First-principles data

Calculations on NbVW2 [No. 216] with HSE06 yield a computed E_gap of 0.0 eV.
With LDA, we obtain for ordered SrGa1.5Al0.5 [No. 187] (remark: doubtful) a DOS near E_F (about ±0.2 eV) of 0.474 states/eV per atom.
Calculations on Lu2AsBi [No. 166] with r2SCAN yield a heat of formation of -1.3 eV/atom.
With PET-OMAD-S (machine-learned potential), we obtain for BeCdSSe [No. 25] an arithmetic mean of the Voigt and Reuss shear moduli of 28.94 GPa, a Young's modulus (Voigt–Reuss–Hill average) of 76.01 GPa, a Hill-averaged Poisson ratio of 0.313, a v_L (polycrystal) of 4.740 km s⁻¹, a polycrystalline transverse sound velocity of 2.472 km s⁻¹ and a Debye temperature Θ_D from the average sound velocity of 301.5 K.
Calculations on CdYZn4 [P6/mmm] with AM05 yield a DOS near E_F (about ±0.2 eV) of 0.429 states/eV per atom.
Calculations on BaCoSiO6 [No. 149] (cell parameters taken from BaIrSiO6) with r2SCAN yield a maximum spin magnetic moment on a single atom of 1.718 μB.
With LMBJ, we obtain for CuScO2 [No. 33] a computed minimum direct energy gap of 1.510 eV. Experiment gives CuScO2 (3-layer polytype, R-3m) an optical gap of 3.88 eV (powder, UV-vis absorption spectra).
Calculations on PdIn [Pm-3m] with LDA yield a mean atomic volume of 17 Å^3/atom.
Calculations on SrBe2PAs [I4mm] with WC+SOC yield a CBM effective mass of 0.61 m_e.
Calculations on Cd2MgSeTe2 [No. 44] with HISS+SOC yield a computed minimum direct energy gap of 1.902 eV.
With MACE-MPA-0+D3(BJ) (machine-learned potential), we obtain for SrRuTeO6 [P312] a mean atomic volume of 14 Å^3/atom.
With HSE12s, we obtain for Cd2SnSiAs4 [No. 121] a mean atomic volume of 26 Å^3/atom.
With PBEsol, we obtain for SrPt5 [P6/mmm] (-2.4% biaxial strain in the (10-10) plane) (remark: without LO-TO splitting) a maximum zone-center phonon frequency (no LO-TO splitting) of 231 1/cm.
Calculations on Sc2InYN4 [No. 160] with r2SCAN (remark: without LO-TO splitting) yield a maximum zone-center phonon frequency (no LO-TO splitting) of 624 1/cm.
Calculations on In2CrN3 [No. 12] with PBE0 yield a mean atomic volume of 11 Å^3/atom.
Calculations on MgCu2HfTe4 [No. 121] ((001) plane strained biaxially by -3%) with PBEsol yield an energy relative to the unstrained structure of 8.319 meV per atom and a half-trace of the in-plane stress tensor (compression negative) of -1.544 GPa.
Calculations on LiAlS2 [No. 115] with r2SCAN yield a mean atomic volume of 19 Å^3/atom.
Calculations on CuAgCl2 [No. 115] with RPA@r2SCAN (remark: doubtful: it includes the strain energy of another functional's geometry) yield a heat of formation of -0.6 eV/atom.
Calculations on Ba3Ca3SeS5 [No. 8] with HSE06 yield a computed E_gap of 3.0 eV.
Calculations on Sr2CoPdN [P4/mmm] with PBEsol yield a DOS near E_F (about ±0.4 eV) of 0.462 states/eV per atom.
With PET-OMat-S+D3(BJ) (machine-learned potential), we obtain for Sn2PtS3Se3 [No. 156] (+2.4% [0001] uniaxial strain, lateral dimensions fixed) (remark: without LO-TO splitting) a maximum zone-center phonon frequency (no LO-TO splitting) of 318 1/cm.
With PET-OMAD-S (machine-learned potential), we obtain for ScZr2AgCu2Al3 [No. 38] a heat of formation of -0.4 eV/atom.
With r2SCAN, we obtain for SrFe2Sb2 [No. 164] (cell parameters taken from SrMn2Sb2) (remark: doubtful: it relaxed to a cell whose proportions differ from the given one's by over 8%) a DOS near E_F (about ±0.2 eV) of 0.776 states/eV per atom, a spin polarisation in the vicinity of the Fermi level of -49.28 % and a maximum spin magnetic moment on a single atom of 3.398 μB.
Calculations on ordered Mg0.5Zn0.5Ga3 [No. 123] with vdW-DF3-opt1 (remark: doubtful: it includes the strain energy of another functional's geometry) yield a heat of formation of 0.0 eV/atom.
With HSE12s, we obtain for BaAu2ZnIn [No. 22] a computed E_gap of 0.0 eV.
With r2SCAN+D3(BJ), we obtain for ZnSiN2 [R3m] (-1.5% biaxial strain in the (10-10) plane, other dimensions held) an energy relative to the unstrained structure of 7.534 meV per atom and a half-trace of the in-plane stress tensor (compression negative) of -7.759 GPa.
With HSE06, we obtain for Hg2Zn3SSe4 [No. 160] (under biaxial strain of +3.6% in the (11-20) plane, other dimensions fixed) a computed E_gap of 0.5 eV.
With r2SCAN+D4, we obtain for Zn3InAlSe3S3 [P1] (remark: doubtful: it includes the strain energy of another functional's geometry) an excess enthalpy over a mechanical mixture of R3 Zn3InAlSe6 and R3 Zn3InAlS6 of 3.006 meV per atom.
With r2SCAN, we obtain for CaHe2SnF6 [No. 225] a lowest zone-center optical phonon frequency (negative if imaginary) of 39.90 1/cm, an ε_∞ (isotropic average) of 1.876, a n_avg (long-wavelength limit, mean over directions) of 1.370 and a birefringence Δn (n_e − n_o) of 0.000.
Calculations on Sc4GaAl3N8 [No. 160] with PET-MAD-S 1.6 (machine-learned potential) (remark: without LO-TO splitting) yield a maximum zone-center phonon frequency (no LO-TO splitting) of 750 1/cm.
With r2SCAN+SOC, we obtain for ZrNb4VN6 [R3] a heat of formation of -1.4 eV/atom.
Calculations on Ti2WNi [No. 123] with WC yield a DOS near E_F (about ±0.2 eV) of 0.913 states/eV per atom and an average Fermi velocity of 3.304 10⁵ m/s.